According to MACE-MPA-0 (machine-learned potential), MgIn2SnN4 (Pm) has a ΔHf of -0.2 eV atom⁻¹.
At the GLLB-SC level, Ga2AlP3 (I-4m2) shows a computed smallest valence-to-conduction band gap at the same k-point of 2.838 eV.
At the PBE level, a (111)-oriented fcc Co surface (12.2 Å thick film) shows a vacuum work function of 5.0 eV. When Co (fcc, Fm-3m) is measured, the work function is 5 eV.
At the HSE06 level, wurtzite InP (P63mc) shows a computed energy gap of 1.6 eV. Experimentally, InP (P63mc) has a band gap of 1.42 eV (nanostructure, 300 K, photoluminescence).
At the r2SCAN+rVV10 level, KCo2In9 (P6/mmm) shows a cell volume per atom of 23 A^3/atom. Experiment gives KCo2In9 (P6/mmm) a volume of 23.63 Å³/atom (293 K, diffraction).
According to PBEsol, WRh3 (P6_3/mmc) has a ΔHf of -0.3 eV atom⁻¹.
At the LDA level, a Zn dopant on a Li site in LiHS (Ama2) (1 out of 16) (remark: doubtful: it includes the strain energy of another functional's geometry) shows a ΔE_sub of 3.0 eV.
According to PBEsol+D3(BJ), a 2D sheet of GeAsSe (Pnna) (1-layer) has an E_vac − E_CBM of 3.8 eV.